formula & space group & system & functional & remark & result & observed \\
\hline
BaSrTi2O6 (BST 50/50) & P4mm & +2.4% uniaxial deformation along [100] & PBE0 & - & calculated smallest direct gap 4.411 eV & BaSrTi2O6 (alloy, Pm-3m): smallest direct gap = 3.96 eV (film, optical transmittance) \\
B2 HfRu & Pm-3m & - & RPBE & - & volume 17 Å³ per atom & volume = 16.77 Å³/atom (diffraction) \\
AlBNP & P3m1 & +2% equibiaxial strain in (0001), other strain components zero & LDA & - & lowest optical phonon at the zone centre (negative if imaginary) 183.7 cm⁻¹ & - \\
MgSnO2 & P4mm & - & PBE+D3(BJ) & - & density 4.251 g/cm³; mean distance to the nearest neighbour 2.055 Å; lattice constant a 3.865 Å; mean distance from the Mg site to its 4 nearest neighbours 2.001 Å & - \\
Ga4Te & P-421c & - & PET-OMat-S (machine-learned potential) & doubtful: it relaxed to a cell whose proportions differ from the given one's by over 8% & volume 23 Å³ per atom & - \\
InLiO & P4/mmm & (110) plane strained biaxially by +4.5% & PBEsol & - & volume 14 Å³ per atom & - \\
Nb3Sn & Pm-3m & - & r2SCAN & - & volume 19 Å³ per atom & Nb3Sn (Pm-3n): volume = 18.33 Å³/atom (diffraction) \\
GdFe4Ga8 & I4/mmm & - & PBE+U & - & volume 15 Å³ per atom & - \\
Pb2ZrGeO6 & I4mm & Amm2 atomic arrangement with 100% mixed pairs & vdW-DF-cx & doubtful: it includes the strain energy of another functional's geometry & formation energy -2.1 eV per atom & - \\
MgCuO2 & P-6m2 & (0001) plane strained biaxially by -1% & r2SCAN & - & density of states within about 0.2 eV of the Fermi level 0.438 states/eV per atom; mean Fermi velocity 2.992 10⁵ m/s; mean in-plane stress, positive in tension -2.365 GPa & - \\
NiAsSe & Immm & - & LAK & - & density of states within about 0.2 eV of the Fermi level 0.345 states/eV per atom & - \\
CsBa2PI2 & P-6m2 & in the CsBa2PBr2 lattice & LAK & - & electron effective mass 0.53 electron masses & - \\